DFT results

compound  space group  system  theory  remark  result  experiment
ordered Cd$_{0.5}$Hg$_{0.5}$Te  P3m1  +1.5% biaxial strain in (0001), no Poisson relaxation  DFT-LDA  -  lowest optical phonon at the zone centre (negative if imaginary) 24.27 cm⁻¹  -
SiP  -  two-dimensional structure, biaxial strain ε$_{∥}$ = -1%  LAK  -  electron affinity 3.73 eV  -
cubic perovskite NaTaO$_{3}$  -  -  SevenNet-0 (machine-learned potential)  without LO-TO splitting  highest zone-center phonon frequency 553 cm⁻¹  -
ordered BeIr$_{2}$Ga$_{0.5}$Al$_{0.5}$  R$\bar{3}$m  ε$_{biax}$ = +1.6% in the (0001) plane  r2SCAN meta-GGA  -  density of states within about 0.2 eV of the Fermi level 0.225 states/eV per atom; energy relative to the unstrained cell 8.372 meV/atom; mean in-plane stress, positive in tension 6.825 GPa  -
ordered Mg$_{0.5}$Zn$_{0.5}$O  P3m1  external pressure of 10 GPa  DFT (PBE)  -  hole mass (harmonic mean over directions) 0.849 m_e  -
ordered CsCl$_{0.5}$Br$_{0.5}$  P4/mmm  ε$_{biax}$ = +2.4% in the (001) plane  DFT (PBEsol)  -  volume 37.2 Å³ per atom  -
GeBiSbTe₄  C2/m, #12  (001)-plane biaxial strain: -1%  DFT (PBE)  -  volume 31.0 Å³ per atom  -
Sc-Mn-Al compound ScMn$_{4}$Al$_{8}$  I4/mmm  +1.5% uniaxial strain parallel to [100]  MACE-MPA-0 (machine-learned potential)  -  volume 14.8 Å³ per atom  unstrained ScMn4Al8 (I4/mmm): volume 14.99 Å³/atom (diffraction)
H$_{2}$MnO$_{2}$  -  two-dimensional structure, biaxial strain ε$_{∥}$ = +1%  PW91  -  largest spin moment on one atom 4.620 μB; energy relative to the unstrained cell 0.865 meV/atom; mean in-plane stress, positive in tension 0.721 N/m  -
In$_{4}$GaBAs$_{6}$  Cm  -  DFT (PBEsol)  -  formation energy -0.05 eV per atom  -
YBiSbO4Br  I4/mmm  +1.5% biaxial strain in the (001) plane, other dimensions held  DFT (PBEsol)  -  calculated band gap 0.75 eV  -
ordered BaZr$_{0.5}$Ti$_{0.5}$O$_{3}$  I4/mmm  -  DFT (PBEsol)  -  volume 13.5 Å³ per atom  -